Calculated properties

CsPt2Se3 (space group R-3m); r²SCAN+rVV10; cell volume per atom: 28 A^3/atom
Cd2Li2O3 (space group C2/m); r2SCAN meta-GGA; cell volume per atom: 12 A^3/atom
Rb2Al2Sb3 (space group C2/m); r²SCAN+rVV10; cell volume per atom: 34 A^3/atom
Sn6CoSc2 (space group Cmmm); r²SCAN+rVV10; cell volume per atom: 22 A^3/atom
calcium wolframate (space group P2/c); r2SCAN meta-GGA; cell volume per atom: 13 A^3/atom [experiment: CaWO4 (I41/a): volume 13.02 Å³/atom (298 K, diffraction)]
Zn2HgSe3 (space group Cc); r²SCAN+rVV10; cell volume per atom: 24 A^3/atom
ZnRhSc (space group I4mm); r2SCAN meta-GGA; cell volume per atom: 16 A^3/atom
Sn4PtNi (space group P4/mmm); r2SCAN meta-GGA; cell volume per atom: 21 A^3/atom
CuHg3Se4 (space group I-42m); r²SCAN+rVV10; cell volume per atom: 26 A^3/atom
actinium sesquioxide (space group Ia-3); r2SCAN meta-GGA; cell volume per atom: 21 A^3/atom [experiment: Ac2O3 (P-3m1): volume 18.16 Å³/atom (diffraction)]
Sn3Cd3Sm2 (space group Pmmm); r²SCAN+rVV10; cell volume per atom: 24 A^3/atom
Ca12SeO11F12 (space group P1); r2SCAN meta-GGA; cell volume per atom: 14 A^3/atom
VMnFe4Si2 (space group R-3m); r2SCAN meta-GGA; cell volume per atom: 11 A^3/atom
CuSi15N32 (space group R-3); PBE0; cell volume per atom: 7 A^3/atom
BiAgO2 (space group P2_1/m); r2SCAN meta-GGA; cell volume per atom: 18 A^3/atom
PuCdO4 (space group Cmmm); r2SCAN meta-GGA; cell volume per atom: 14 A^3/atom